First-principles data

ordered Ta$_{1.5}$Nb$_{0.5}$O$_{5}$ (space group #38) (at p = 4.5 GPa) was studied in PBEsol, where its longest Nb–X distance (X = first-shell neighbor) equals 1.976 Å and its volume change equals -5.439 %.
Within PBEsol, a sheet of MoSe2 (on the lattice of MoS2) is found to have a lowest ω$_{opt}$(Γ) (< 0 if imaginary) of 169.9 1/cm.
Within PBE, InGaAl2P4 (space group Cm) is found to have a hole effective mass m$_{h}$* harmonically averaged over directions of 0.286 m_0.
Within AM05, InLiO (space group #111) is found to have a density of states within about 0.4 eV of the Fermi energy of 0.304 states/eV per atom.
antimony selenoiodide (space group #62) (uniaxial strain ∥ [100]: -0.5%) was studied in PBE+D3(BJ), where its atomic volume equals 31 Å3/atom. Experiment gives unstrained SbSeI (Pnma) a volume of 31.15 Å³/atom (diffraction).
Within r2SCAN, Sr$_{2}$TiRuO$_{6}$ (space group #123) (remark: doubtful) is found to have an atomic volume of 12 Å3/atom.
Within PBEsol, PtCuAl (space group #216) is found to have a density of states within about 0.2 eV of the Fermi energy of 0.397 states/eV per atom and a mean Fermi speed of 9.186 10⁵ m/s.
Within rev-vdW-DF2, HfSnSe$_{4}$ (space group #164) is found to have a VRH shear modulus G of 20.16 GPa, a Hill Young's modulus E$_{H}$ of 50.34 GPa, a single-crystal elastic constant C11 of 109.8 GPa, a single-crystal elastic constant C12 of 25.72 GPa and a single-crystal elastic constant C13 of 11.68 GPa.
Ni2Ag3Cu2Ga (space group Pmmm) (-1% biaxial strain in the (001) plane) was studied in vdW-DF-cx, where its total density of states (TDOS) at E$_{F}$ equals 0.306 states/eV per atom.
SnPbSi$_{2}$O$_{8}$ (space group #44) (at p = 5 GPa) was studied in PBEsol, where its hole effective mass m$_{h}$* harmonically averaged over directions equals 1.412 m_0.
GeBi$_{4}$Te$_{7}$ (space group #164) was studied in WC, where its computed energy gap equals 0.4 eV. As measured, GeBi4Te7 (P-3m1) has a band gap of 0.22 eV (0 K).
Within r2SCAN, SrGa2P2 (space group P63/mmc) is found to have a VRH shear modulus G of 53.48 GPa, a Hill Young's modulus E$_{H}$ of 127.3 GPa, a single-crystal elastic constant C11 of 142.2 GPa, a single-crystal elastic constant C12 of 31.56 GPa and a single-crystal elastic constant C13 of 32.61 GPa.
Within LAK, BiMn$_{2}$VO$_{7}$ (space group #8) (-2% biaxial strain parallel to (001)) (remark: doubtful) is found to have a hole effective mass m$_{h}$* harmonically averaged over directions of 1.155 m_0.
Within PBEsol, Sr2HfTiO6 (space group Pmm2) (+1.5% biaxial strain in the (100) plane) is found to have an E(ε) − E(0) of 4.980 meV per atom and a mean in-plane stress (negative in compression) of 4.149 GPa.
Within optB86b-vdW, BaSrZr2O6 (space group Amm2) is found to have an average electron effective mass of 0.53 m_0.
Within PBE, wolframite-type scandium tantalate (space group #13) (-4.5% biaxial strain parallel to (001)) is found to have a computed direct band gap of 4.032 eV.
GeSb$_{2}$Se$_{4}$ (space group #166) was studied in LDA (remark: doubtful: it includes the strain energy of another functional's geometry), where its enthalpy of formation equals -0.1 eV/atom.
Within PBE, CuGaW$_{2}$O$_{8}$ (space group #3) (-1.5% biaxial strain parallel to (001)) is found to have a computed direct band gap of 0.551 eV.
Within PW91, 3C-silicon carbide (space group #216) (+1% equibiaxial strain in (001), other strain components zero) is found to have a computed energy gap of 1.3 eV. In the lab, unstrained SiC (β (cubic, 3C), F-43m) shows a band gap of 2.3 eV.
Within r2SCAN, KYTi$_{2}$O$_{6}$ (space group #123) is found to have a computed direct band gap of 2.485 eV.
ordered In$_{1.5}$Ga$_{0.5}$S$_{3}$ (space group #146) was studied in PET-OMAD-S+D3(BJ) (machine-learned potential), where its lowest ω$_{opt}$(Γ) (< 0 if imaginary) equals 62.73 1/cm.
Within PBEsol, GeSb2Te4 (space group I-4m2) (at 2 GPa) is found to have a lattice parameter a of 5.947 Å, a c-axis lattice parameter of 11.69 Å, a volumetric mass density of 6.639 g/cc, an average nearest-neighbor distance ⟨d$_{NN}$⟩ of 2.926 Å, a min. Sb–1NN distance of 2.974 Å and a longest Sb–X distance (X = first-shell neighbor) of 3.039 Å. In experiments on GeSb2Te4 (stable, layered, R-3m) at ambient pressure, the density is 6.467 g/cm³ (calculated from lattice parameters).
Pb2BiNbO6 (space group Amm2) (-3% biaxial strain in the (010) plane, other dimensions held) was studied in PBE, where its hole effective mass m$_{h}$* harmonically averaged over directions equals 0.768 m_0, its E(ε) − E(0) equals 11.19 meV per atom and its mean in-plane stress (negative in compression) equals -3.538 GPa.
GaAlWO6 (space group P-421m) was studied in SevenNet-0+D3(BJ) (machine-learned potential), where its lowest ω$_{opt}$(Γ) (< 0 if imaginary) equals 86.60 1/cm.
ordered GaSe$_{0.25}$S$_{0.75}$ (space group #156) (-2.4% equibiaxial strain in (0001), other strain components zero) was studied in r2SCAN+D3(BJ), where its E(ε) − E(0) equals 13.27 meV per atom and its mean in-plane stress (negative in compression) equals -4.003 GPa.
MnCoNi$_{6}$ (space group #166) was studied in PBEsol, where its atomic volume equals 11 Å3/atom.
Ag$_{2}$Ni$_{3}$ (space group #166) was studied in MACE-MPA-0 (machine-learned potential), where its lowest ω$_{opt}$(Γ) (< 0 if imaginary) equals 47.44 1/cm.
platinum dibismuthide (space group #139) (+2% equibiaxial strain in (001), other strain components zero) was studied in PBE+D3(BJ), where its density of states within about 0.2 eV of the Fermi energy equals 0.467 states/eV per atom, its E(ε) − E(0) equals 10.25 meV per atom and its mean in-plane stress (negative in compression) equals 3.111 GPa.
zinc metastannate (space group #155) (at p = 2.5 GPa) was studied in HSE06@PBE, where its computed energy gap equals 3.1 eV. In experiments on ZnSnO3 (phase not stated), the band gap is 3.5 eV (1e+20 carriers per cm³).
CuAsS$_{2}$ (space group #115) (lattice parameters set to CuAsSe$_{2}$ values) was studied in rSCAN, where its density of states within about 0.2 eV of the Fermi energy equals 0.388 states/eV per atom and its mean Fermi speed equals 3.393 10⁵ m/s.
ScInGa$_{2}$O$_{6}$ (space group #146) (uniaxial strain ∥ [1-100]: -3.6%) was studied in PBEsol (remark: doubtful), where its hole effective mass m$_{h}$* harmonically averaged over directions equals 1.415 m_0.
Mg$_{14}$AlSb (space group #187) was studied in MACE-MPA-0 (machine-learned potential), where its atomic volume equals 22 Å3/atom.